First-principles data

formula & symmetry & case & theory & remark & result & observed \\
\hline
hexagonal-diamond Ge & - & (11$\bar{2}$0)-oriented surface, 10.0 Å film, hydrogen-capped & PBE & - & electron affinity 3.51 eV & - \\
Hf$_2$Au & I4/mmm & (001)-oriented surface, 5.9 Å film & PBE & - & surface energy 2.71 J/m2 & - \\
PbSnSTe & R3m & (11$\bar{2}$0)-oriented surface, 4.3 Å film & HSE06 & - & electron affinity 3.22 eV & - \\
Ga$_2$AlN$_3$ & P3m1 & C substitutional on N (CN) (next to 4 Ga), under +4.5% of biaxial strain in the (0001) plane ({111} on the underlying cubic axes), 1 in 12 & PBE0 & doubtful & net spin moment of the cell 0.250 μB; largest spin moment on one atom 0.084 μB & - \\
CdZnSeTe & R3m & Al substitutional on Zn (AlZn), 25% Al & r²SCAN & - & theoretical widest gap near the Fermi level 0.239 eV; theoretical gap between filled and empty levels 0.000 eV & - \\
CsScBr$_3$ & Pm$\bar{3}$m & - & PBEsol & - & volume 30.7 Å³/atom & - \\
InGaAlAs3 & P3m1 & (11-20) surface, 4.1 Å film & revTPSS & - & ionization energy 5.35 eV & - \\
BaSrBi & Imm2 & (100)-oriented surface, 5.1 Å film & PBE+D3 & - & theoretical band gap 0.25 eV & - \\
In$_3$Al$_5$N$_8$ & P3m1 & neutral N-site vacancy (VN) (site 2 of 8), 48-atom cell, from the pure elements & PBEsol & - & defect formation energy 0.88 eV & - \\
In$_2$YAlN$_4$ & P3m1 & - & PBEsol & - & volume 14.8 Å³/atom & - \\
CrTaO$_4$ & Cmmm & - & PET-OMat-S (machine-learned potential) & - & bulk modulus 204 GPa & CrTaO4 (alloy, P42/mnm): bulk modulus = 181 GPa \\
CdZnCl$_4$ & C2/m & free-standing 2D crystal, 1 layer & r2SCAN+D3(BJ) & doubtful: it includes the strain energy of another functional's geometry & energy of formation -1.31 eV/atom & - \\
CoMn & R$\bar{3}$m & (10$\bar{1}$0)-oriented surface, 3.5 Å film & PBE & doubtful & work function 4.05 eV & - \\
rock-salt HfC & - & (110)-oriented surface, 6.5 Å film & LDA & - & surface energy 3.99 J/m2 & HfC (phase not stated): mean surface energy = 2.13 J/m² (1723 K, multiphase equilibrium) \\
HfSi & P6$_3$/mmc & (11$\bar{2}$0)-oriented surface, 13.1 Å film & PBE & - & surface energy 1.66 J/m2 & - \\
CoNiSi$_2$ & P4/mmm & (110)-oriented surface, 11.8 Å film & r2SCAN+rVV10 & - & density of states within about 0.2 eV of the Fermi level 0.540 states/eV per atom & - \\
Al$_3$GaO$_6$ & R3 & Mo substitutional on Al (MoAl) (site 3 of 3), 1 in 12 & PBEsol & - & lattice constant a 4.871 Å; lattice constant c 13.24 Å; mean distance from the doped site to its 6 nearest neighbours 2.070 Å; change in volume per atom 2.550 % & - \\
δ-Al3Ni2 & P-3m1 & Ga substituting for Al (11-fold site), 1 in 18 & PBE & - & lattice constant a 4.033 Å; lattice constant c 4.929 Å; mean distance from the doped site to its 11 nearest neighbours 2.690 Å; change in volume per atom 0.090 % & - \\
rock-salt InN & Fm-3m & - & LAK & - & volume 13.0 Å³/atom & InN (P63mc): volume = 15.39 Å³/atom (diffraction) \\
face-centered cubic Al & - & (110)-oriented surface, 11.4 Å film & PBE & - & density of states within about 0.2 eV of the Fermi level 0.464 states/eV per atom & - \\
CdIn$_2$O$_4$ & I4$_1$/amd & P substitutional on O (PO), 1 in 16 & PBE+D3(BJ) & doubtful & net spin moment of the cell 0.331 μB; largest spin moment on one atom 0.182 μB & - \\
Hf$_2$Ti$_6$C$_5$ & R$\bar{3}$m & - & PBEsol & - & energy of formation -0.81 eV/atom & - \\
KNaSe & Pnma & (100)-oriented surface, 8.1 Å film & WC & - & electron affinity 1.67 eV & - \\
Al$_4$Te$_2$SeS & - & P substitutional on S (PS) in a sheet, 1 in 4 & LDA & doubtful & work function 5.12 eV & - \\
SmY & P-6m2 & neutral Y vacancy (site 1 of 2), 32-atom cell & PBEsol & doubtful & density of states within about 0.4 eV of the Fermi level 3.906 states/eV per atom; spin polarisation near the Fermi level 1.07 % & - \\
In$_2$Ga$_4$Sb$_3$As$_3$ & P3m1 & neutral interstitial Ga (Ga$_\text{i}$), 36-atom cell & PBE+D3 & - & theoretical gap between filled and empty levels 0.000 eV & - \\
B2 TiZn & Pm-3m & (110) surface, 13.2 Å film & SCAN & doubtful: it includes the strain energy of another functional's geometry & surface energy 2.14 J/m2 & - \\
Cu & Fm$\bar{3}$m & (111)-oriented surface, 16.8 Å film & RPBE & - & work function 4.59 eV & work function = 4.94 eV (fcc, (111) face, photoemission spectral width with He I) \\
Cd$_4$S$_2$TeSe & I$\bar{4}$2m & I substitutional on Te (ITe), 1 in 4 & PBEsol & - & lattice constant a 6.090 Å; lattice constant c 12.17 Å; mean distance from the doped site to its 4 nearest neighbours 2.982 Å; change in volume per atom 1.445 % & - \\
CdPbSSe & R3m & (11$\bar{2}$0)-oriented surface, 8.2 Å film & vdW-DF-C09 & - & ionization energy 4.96 eV & - \\
FeCoPd$_2$ & Pmmm & (110)-oriented surface, 8.7 Å film & LDA & - & net moment 1.38 μB/atom & - \\
alpha-quartz SiO$_2$ & P3$_2$21 & (0001)-oriented surface, 16.4 Å film & PBEsol & - & electron affinity 4.59 eV & SiO2 (amorphous): electron affinity = 0.9 eV (298 K) \\